Benchmark for KHoMo2O8 (Pbcn)

Volume: calculated: DFT (r2SCAN) 15.38 Å³/atom | expt.: 15.24 Å³/atom (273 K, diffraction)